DFT results

When Ni2CuSn (Cmcm, orthorhombic) is calculated with LDA (remark: doubtful: it includes the strain energy of another functional's geometry), the heat of formation is -0.04 eV per atom.

We ran r²SCAN+D3(BJ) on a sheet of MgCd2Cl6 (P-31m) (3 layers) and found that its conduction-band effective mass is 0.42 m_0.

When a 2D slab of ZrS2 is calculated with GLLB-SC, the conduction-band effective mass is 0.54 m_0.

We ran PBE on rhombohedral BiFeO3 (R3c) and found that its maximum spin magnetic moment on a single atom is 3.703 μ_B. Measurements on it find an ordered moment of 4.11 μB (rhombohedrally distorted perovskite, single crystal, for Fe).

When a neutral carbon vacancy defect (v_C) in Nb2AlC MAX phase (32-site supercell) is calculated with r2SCAN, the density of states within about 0.4 eV of the Fermi energy is 0.387 states/eV per atom.

When the FeCoPt2 (110) surface (Pmmm, orthorhombic) (film 6.5 angstroms in thickness) is calculated with BLYP, the vacuum work function is 4.61 eV.

We ran PBE+D3(BJ) on SiSSe (P3m1, trigonal) and found that its cell volume per atom is 19.3 Å3/atom.

We ran PBE on the PdTeSe (001) surface (C2/m, monoclinic) (film 11.5 angstroms in thickness) and found that its calculated VBM–CBM gap is 0.00 eV.

When the wurtzite LiCl (10-10) surface (film 10.2 angstroms in thickness) is calculated with HSE06, the calculated VBM–CBM gap is 7.05 eV. Measurements on bulk LiCl (Fm-3m) find a band gap of 9.5 eV (approximate, exciton absorption not clearly separated, optical absorption).

We ran PBE on the AuInSn (110) surface (I4mm, tetragonal) (film 7.0 angstroms in thickness) and found that its density of states within about 0.2 eV of the Fermi energy is 0.440 states/eV per atom.

We ran PBEsol on AuAg3 (P-6m2, hexagonal) and found that its density of states within about 0.4 eV of the Fermi energy is 0.272 states/eV per atom.

We ran PBE+D3(BJ) on a 2D slab of LiOH (P4/nmm, tetragonal) (5L) and found that its cleaving energy is 0.48 J m⁻².